crystal; symmetry; case; measured; functional; calculated band gap [eV]
V4Cr; R-3m; (10-11) surface, 13.8 Å film; -; r2SCAN+rVV10; 0.00
AcAt3(0001) slab; P63/m; 12.3 Å thick; -; SCAN+rVV10; 2.73
AuCu2Sn4(10-11) slab; R-3m; 11.2 Å thick; -; HSE06 hybrid DFT; 0.00
Ba2In2O5 (barium indium oxide); C2/m; -; Ba2In2O5 (Ima2): optical gap 2.94 eV (at an unstated temperature, by diffuse reflectance spectroscopy, on a polycrystal); HSE06 hybrid DFT; 3.18